- tetragonal InAu<sub>4</sub>Ca<sub>5</sub> (P4/mmm): r2SCAN meta-GGA calculated band gap E<sub>g</sub> 0.00 eV
- triclinic C<sub>18</sub>H<sub>4</sub>Cl<sub>4</sub>N<sub>4</sub>S<sub>4</sub> (P-1): HSE06+D3 average volume per atom 14.2 Å3/atom [expt.: volume = 13.47 Å³/atom (93 K, diffraction)]
- monoclinic In<sub>3</sub>PAsSb (Pm), -1% biaxial strain parallel to (001): mBJ calculated E<sub>g</sub>^dir 0.234 eV
- trigonal Sr<sub>2</sub>SH<sub>2</sub> (P-3m1): HSE06+BSE E<sub>B</sub> of the lowest-lying direct exciton 0.676 eV, optical gap (lowest bright exciton) 3.347 eV, energy at which optical absorption first reaches 10 per micrometre 3.259 eV, optical reflectivity at a wavelength of 589 nm 15.01 %, refractive index at 589 nm 2.265